DFT results

AgInSn<sub>2</sub>Se<sub>2</sub>S<sub>4</sub> (space group I4<sub>1</sub>/amd) by DFT-r2SCAN -> volume 24.7 Å³ per atom
Ti<sub>8</sub>W<sub>3</sub>N<sub>12</sub> (titanium tungsten nitride) (space group C2/m) by DFT-r2SCAN -> volume 9.9 Å³ per atom
Ti-Pt-Cd compound Ti<sub>6</sub>PtCd (space group Pm-3) by DFT-r2SCAN -> volume 16.7 Å³ per atom
Hg<sub>4</sub>Cd<sub>30</sub>Te (mercury cadmium telluride) (space group P3) by r2SCAN+rVV10 -> volume 22.6 Å³ per atom
Ta2In2C (space group P-3m1) by DFT-r2SCAN -> volume 17.3 Å³ per atom
Li<sub>2</sub>Co<sub>3</sub>O<sub>6</sub> (lithium cobalt oxide) (space group P-3m1) by r2SCAN+U+rVV10 -> volume 8.4 Å³ per atom
Ca2W3O8 (space group Cm) by r2SCAN+U -> volume 12.6 Å³ per atom
BaCu<sub>2</sub>TeSe (space group Pnma) by HSE06+D3 -> volume 22.4 Å³ per atom
Li<sub>3</sub>Ga<sub>4</sub>AsTe<sub>6</sub> (space group R3) by DFT-r2SCAN -> volume 28.4 Å³ per atom
Sc<sub>2</sub>CrO<sub>6</sub> (scandium chromium oxide) (space group I-42m) by DFT-r2SCAN -> volume 11.5 Å³ per atom
1T-hafnium(IV) selenide by r2SCAN+D4 -> volume 25.7 Å³ per atom
Ag<sub>3</sub>Nb<sub>4</sub>O<sub>12</sub> (silver niobium oxide) (space group Im-3) by DFT-r2SCAN -> volume 12.4 Å³ per atom
Fe<sub>12</sub>SiO<sub>4</sub>(PO<sub>4</sub>)<sub>7</sub> (space group P1) by r2SCAN+U -> volume 11.6 Å³ per atom
Ba<sub>3</sub>Ge<sub>4</sub>Te (space group I4/mcm) by r2SCAN+rVV10 -> volume 33.1 Å³ per atom
Hf-Mn-Pb compound HfMnPb (space group P4/nmm) by DFT-r2SCAN -> volume 23.0 Å³ per atom
RbZn<sub>7</sub>Pd<sub>7</sub>TaF<sub>48</sub> (space group R3) by r2SCAN0 -> volume 12.6 Å³ per atom
LaSn (space group Pnma) by DFT-r2SCAN -> volume 32.3 Å³ per atom
Hf<sub>2</sub>GeO<sub>6</sub> (space group I4<sub>1</sub>/a) by DFT-r2SCAN -> volume 10.7 Å³ per atom
Sr-In compound Sr<sub>4</sub>In (space group Pbcm) by DFT-r2SCAN -> volume 48.1 Å³ per atom
La4Mg3W3O18 (space group C2) by DFT-HSE06 -> volume 13.0 Å³ per atom
Ag<sub>8</sub>AsP<sub>7</sub>N<sub>16</sub> (space group P-4) by r2SCANh -> volume 11.2 Å³ per atom
SrTa2O6 (space group I4/mmm) by DFT-r2SCAN -> volume 13.7 Å³ per atom [experiment: SrTa2O6 (Pnma): volume = 13.12 Å³/atom (diffraction)]
ZnHf<sub>4</sub>N<sub>3</sub> (zinc hafnium nitride) (space group P6<sub>3</sub>/mmc) by DFT-r2SCAN -> volume 13.5 Å³ per atom
TaW<sub>2</sub>Co<sub>2</sub>NiB<sub>3</sub> (space group Amm2) by DFT-r2SCAN -> volume 10.4 Å³ per atom